First-principles data

orthorhombic Ba2SrCaS4 (space group Imma) by PET-OMat-S+D3(BJ) (machine-learned potential) => v_t (polycrystal) 2.798 km/s, Debye temperature from elastic constants 302.7 K
monoclinic C10H4Cl2N4S4 (space group P2_1/c) by TM => calculated min. direct gap 1.055 eV
alpha-PbO, -2% uniaxial deformation along [110] by DFT (LDA) => volume per atom 18.7 Å³/atom [experimental value: unstrained PbO (P4/nmm): volume 19.63 Å³/atom (78 K, diffraction)]
BaHOI (space group P63mc) by MS-B86bl => m_e* 0.39 mₑ
monoclinic AuCl3 (space group P2_1/c), ε_biax = +3% in the (001) plane by DFT (LDA) => m_h* (harmonic average over directions) 2.091 mₑ
Cs2TiClBr5 (space group I4mm) by PET-MAD-S 1.6 (machine-learned potential) => G_VRH 6.57 GPa, VRH Young's modulus 16.74 GPa, C11 22.83 GPa, C12 6.64 GPa, C13 9.36 GPa, C33 15.65 GPa
HfMnRhFe (space group P-42m) by SCAN+rVV10 => density of electronic states g(E) within roughly 0.4 eV on either side of the Fermi level 0.658 states/eV per atom, spin polarisation near the Fermi level 40.89 %, maximum site-projected spin moment 3.705 Bohr magnetons
trigonal ordered AlSe0.5S0.5 (space group P-3m1) by HSE06@PBE => calculated band gap 1.98 eV
cubic RhZn7 (space group Fm-3m), constrained to the RhPd7 lattice by DFT (LDA) (remark: doubtful) => density of electronic states g(E) within roughly 0.2 eV on either side of the Fermi level 0.322 states/eV per atom
hexagonal LaHI2 (space group P6_3/mmc) by r2SCAN-L => calculated band gap 3.15 eV
tetragonal Cr2NiAg (space group P4/mmm) by DFT (LDA) => calculated band gap 0.00 eV
monoclinic CuSn2Sb3 (space group Cm), ε_biax = +1% in the (001) plane by DFT-PBEsol => calculated band gap 0.00 eV